First-principles data

According to PET-OMAD-S+D3(BJ) (machine-learned potential), rhombohedral Bi2Se3 [R-3m] (+1.6% biaxial strain in the (0001) plane) (remark: without LO-TO splitting) has a maximum zone-center phonon frequency (no LO-TO splitting) of 179 1/cm. In the lab, unstrained Bi2Se3 (rhombohedral tetradymite, R-3m) shows a highest zone-centre phonon of 178.2 cm⁻¹ (single crystal, 10 K, Raman scattering).
According to DFT (r2SCAN), MnFe₂ [P3̄m1, #164] (biaxially strained by -1% in the (0001) plane) has a DOS within ~0.2 eV of E_F of 0.821 states/eV per atom, a near-E_F spin polarization of 48.65 % and a maximum site-projected spin moment of 2.438 μ_B.
According to RPBE, WMoCo6 [P-6m2] (+1% biaxial strain in the (0001) plane) has a magnetization M of 0.19 Bohr magnetons per atom.
At the GW (G₀W₀@PBE) level, YNbO4 [Cmmm] shows a calculated energy band gap of 3.50 eV. Measurements on YNbO4 (monoclinic fergusonite, C2/c) find a band gap of 4.55 eV (powder, UV-vis diffuse reflectance).